crystal, symmetry, system, method, result, expt.
tetragonal La6Ge3N2, "I4/mmm, #139", -, HSE06 hybrid DFT, magnetic moment 0.00 μB per atom, -
hexagonal titanium ruthenium phosphide TiRu6P4, "P-6m2, #187", -, r2SCAN meta-GGA, root-mean-square Fermi velocity 3.13 10⁵ m/s; plasma frequency along a 1.76 eV; plasma frequency along b 1.76 eV; plasma frequency along c 3.99 eV, -
tetragonal magnesium cadmium selenide MgCdSe2, "I-42d, #122", -, r2SCAN meta-GGA, shear modulus 16 GPa; Young's modulus 44 GPa, -
Ta4SeS, P4mm, -, r2SCAN+rVV10, density 12.91 g/cm³; energy above competing phases 31 meV/atom; cohesive energy 7.07 eV/atom; states at Fermi level 0.59 per eV per atom, -
rhombohedral calcium uranium oxide Ca3UO6 (11-20) surface, "R-3, #148", a different cut, r2SCAN+rVV10, surface energy 1.25 J/m², -
monoclinic lead titanium oxide PbTi3O7, "P2_1/m, #11", -, HSE06 hybrid DFT, "complexity factor of the holes in HSE06 3.6; hole mass in HSE06, in the lightest direction 1.00 mₑ; least vertical distance from the holes' band to the next, near its edge, in HSE06 0.00 eV; assured complexity factor of the holes in HSE06 3.6; assured density-of-states mass of the holes in HSE06 4.46 mₑ; complexity factor of the electrons in HSE06 2.9", -
trigonal CaSnTeO6, "P312, #149", -, r2SCAN meta-GGA, shear modulus 55 GPa; Young's modulus 141 GPa, -
tetragonal Sm2MgCu2 intermetallic, "P4/mbm, #127", -, r2SCAN with the coupling to phonons, "Sommerfeld coefficient γ in r2SCAN, with any correction for spin-orbit coupling 15.70 mJ/(mol K²)", -
orthorhombic hafnium titanium germanide HfTi2Ge, "Cmcm, #63", -, r2SCAN meta-GGA, largest atomic moment 0.62 μB; magnetisation 0.00 T; size of the spin polarisation at Fermi level 0.00 %; lead of parallel spins over the best other order -16 meV per magnetic atom, -
NiCd, P4/mmm, -, r2SCAN meta-GGA, volume 14.7 Å³ per atom, NiCd (Fd-3m): volume 15.39 Å³/atom (diffraction)
K2NiF4-type Ca2SiO4, -, -, r2SCAN meta-GGA, theoretical least direct gap 5.72 eV, -
monoclinic strontium vanadium oxide Sr4V4O11, "C2/m, #12", -, r2SCAN meta-GGA, formation energy -2.95 eV per atom, -